{"formula": "Sn3Ge2C3", "sg": "Cmm2", "xc": "DFT-PBEsol", "calculated band gap [eV]": 0.0}
{"formula": "reidite (ZrSiO4)", "case": "(001) slab, 7.8 Å film", "xc": "DFT-PBEsol", "calculated band gap [eV]": 4.2, "observed": "bulk ZrSiO4 (phase not stated): band gap = 6.5 eV"}
{"formula": "α-GeSe", "sg": "Pnma, #62", "case": "sheet, 4 layers", "xc": "rev-vdW-DF2", "calculated band gap [eV]": 0.8, "observed": "GeSe (Pnma): band gap = 1.26 eV (nanostructure, 4 layers, diffuse reflectance)"}
{"formula": "monoclinic Cd3HgS4", "sg": "Cm, #8", "xc": "hybrid DFT (HSE06)", "calculated band gap [eV]": 1.7}
{"formula": "rhombohedral CaGeSi(11-20) slab", "sg": "R3m, #160", "case": "11.8 Å film", "xc": "optB86b-vdW", "calculated band gap [eV]": 0.0}
{"formula": "CdI2-type HfS2", "case": "sheet, 2 layers", "xc": "PBE0@PBE", "calculated band gap [eV]": 2.7, "observed": "bulk HfS2 (P-3m1): band gap = 1.96 eV (indirect)"}
{"formula": "tetragonal Pb2CaWO6", "sg": "I4/m, #87", "xc": "DFT (r2SCAN)", "calculated band gap [eV]": 2.4}
{"formula": "GaAlAsSb", "sg": "Cm", "case": "(010) surface, 4.2 Å film", "xc": "HSE06@PBE", "calculated band gap [eV]": 2.3}
{"formula": "cubic SnO2(001) slab", "sg": "Pa-3, #205", "case": "7.7 Å film", "xc": "DFT-PBEsol", "calculated band gap [eV]": 0.8, "observed": "bulk SnO2 (P42/mnm): band gap = 3.6 eV (300 K, optical)"}
{"formula": "delta-AuSn(11-20) slab", "sg": "P63/mmc, #194", "case": "6.5 Å film", "xc": "DFT (LDA)", "calculated band gap [eV]": 0.0, "observed": "bulk AuSn (B8_1, P63/mmc): band gap = 0 eV (a metal, no gap)"}
{"formula": "orthorhombic Cd3CoSe3S", "sg": "Amm2, #38", "xc": "optB88-vdW", "calculated band gap [eV]": 0.2}
{"formula": "YCu2", "sg": "Imma", "xc": "DFT-PBEsol", "calculated band gap [eV]": 0.0, "observed": "band gap = 0 eV (a metal, no gap)"}